DFT results

1. V2O5 (vanadium(V) oxide) [P21/m]: r2SCAN+rVV10 crystallographic density Dx 3.55 g cm⁻³, energy relative to competing phases 24 meV atom⁻¹, cohesive energy (E_coh) 5.92 eV/atom [observed: V2O5 (Pmmn): cohesive energy 5.68 eV per atom (atomization enthalpy at 298 K, from measured heats, thermochemical cycle); V2O5 (orthorhombic, Pmmn): density 3.35 g/cm³]
2. potassium magnesium nickel hydride KMg2NiH8 [P-3m1]: PBE mean atomic volume 11.3 A^3/atom
3. zirconium molybdenum antimonide Zr6MoSb2 [P-62m]: r2SCAN E_form -0.50 eV/atom
4. hexagonal perovskite rubidium nickel chloride: r2SCAN E_form -1.58 eV/atom
5. scandium zirconium germanide ScZrGe [I4/mmm]: r2SCAN mean atomic volume 20.6 A^3/atom
6. rubidium sodium manganese fluoride Rb2NaMnF6 [I4/mmm]: r2SCAN+U (remark: the magnetic order is undecided) largest site-resolved magnetic moment 3.30 μ_B, magnetization 0.31 T, energy by which FM order is favored over the best competing order 0.0 meV per magnetic atom
7. TiH3 (titanium trihydride) [Pm-3n]: r2SCAN mean atomic volume 5.7 A^3/atom
8. potassium copper titanium selenide KCuTiSe3 [Cmc21], temperature: 300: Boltzmann equation in PET-MAD (on a structure that the potential relaxed and DFT didn't) isotropic average of the lattice thermal conductivity κl at 300 K from MLP-based BTE calculations 1.30 W/(m K), BTE-calculated κ_latt in the direction of easiest heat flow at 300 K (ML interatomic potential) 2.60 W/(m K), MLIP-BTE phonon thermal conductivity at 300 K, minimised over all directions 0.40 W/(m K), highest-to-lowest directional ratio of lattice thermal conductivity κl at 300 K obtained by solving the BTE with a machine learning potential (MLP) 6.36, average isotopically pure lattice thermal conductivity at 300 K (BTE, machine-learning potential) 1.30 W/(m K), average phonon linewidth as a percentage of frequency at 300 K from a BTE calculation with a machine learning potential (MLP) 4.5 %
9. copper iridium telluride CuIrTe2 [P-3m1]: r2SCAN+D4 total magnetic moment per atom 0.00 μ_B/atom
10. thallium copper tantalum selenide Tl2CuTaSe4 [Fddd]: r2SCAN+rVV10 crystallographic density Dx 7.20 g cm⁻³, energy relative to competing phases 15 meV atom⁻¹, cohesive energy (E_coh) 4.12 eV/atom
11. intermetallic Hf3Ni2PtSn3 [Imm2]: r2SCAN total magnetic moment per atom 0.00 μ_B/atom
12. intermetallic Dy3MgBi4 [R3m]: r2SCAN mean atomic volume 30.6 A^3/atom
13. H2SO4 (sulfuric acid) [C2/c]: HSE06 calculated direct band gap 8.72 eV
14. lithium mercury sulfide Li2Hg2S3 [Fmm2]: r2SCAN crystallographic density Dx 5.09 g cm⁻³, cohesive energy (E_coh) 2.60 eV/atom
15. Mg4CdSe5 [I-4]: HSEsol mean atomic volume 26.2 A^3/atom
16. Cs2SiF6 [P-3m1]: HSE06 calculated direct band gap 9.14 eV, crystallographic density Dx 4.07 g cm⁻³, energy relative to competing phases 24 meV atom⁻¹
17. SrNi(CN)2 [R-3m]: r2SCAN E_form -0.25 eV/atom
18. strontium manganese ruthenium oxide Sr2MnRuO6 [I4/mmm]: r2SCAN crystallographic density Dx 5.94 g cm⁻³, energy relative to competing phases 25 meV atom⁻¹, cohesive energy (E_coh) 5.33 eV/atom, DOS at EF 0.07 per eV per atom
19. thallium barium selenide Tl2Ba2Se3 [R-3m]: r2SCAN+rVV10 mean atomic volume 34.1 A^3/atom
20. beta-BaCu2S2: HSE06 total magnetic moment per atom 0.00 μ_B/atom
21. strontium lead nickel oxide SrPb2NiO6 [R3]: r2SCAN+U largest site-resolved magnetic moment 1.70 μ_B, magnetization 0.00 T, energy by which FM order is favored over the best competing order -10 meV per magnetic atom
22. intermetallic La5Pt2In4 [Pbam]: r2SCAN E_form -0.92 eV/atom
23. YHfO2N [Pna21]: r2SCAN total magnetic moment per atom 0.00 μ_B/atom
24. strontium thorium ruthenium oxide Sr4ThRu3O12 [P21/c]: r2SCAN crystallographic density Dx 6.66 g cm⁻³, energy relative to competing phases 111 meV atom⁻¹, cohesive energy (E_coh) 5.68 eV/atom
25. BaSbO3 [Fm-3m]: r2SCAN mean atomic volume 15.3 A^3/atom
26. YRh2B2 [Fddd]: r2SCAN total magnetic moment per atom 0.00 μ_B/atom
27. manganese platinum gallium oxide Mn5PtGa2O12 [C2/m]: PBEsol (remark: the magnetic order is undecided) largest site-resolved magnetic moment 4.15 μ_B, magnetization 0.26 T, magnitude of the spin polarisation of the Fermi-level density of states 4 %, energy by which FM order is favored over the best competing order -27 meV per magnetic atom
28. intermetallic Eu2CoGa6 [Fm-3m]: PBE calculated band-gap energy 0.00 eV
29. lithium iron oxide Li2FeO3 [C2/m]: r2SCAN+U E_form -1.86 eV/atom
30. Na2Mg3C6Cl8 [C2/m]: r2SCAN+rVV10 total magnetic moment per atom 0.00 μ_B/atom
31. MgRu2Sb [Fm-3m], compare: mixture: BEEF-vdW against the same mixture BEEF-vdW decomposition energy ΔEd (compound minus competing-phase mixture) 23 meV atom⁻¹
32. CrVO4-type gallium orthophosphate: HSE06 calculated band-gap energy 5.33 eV [observed: GaPO4 (P3121): band gap 7.1 eV]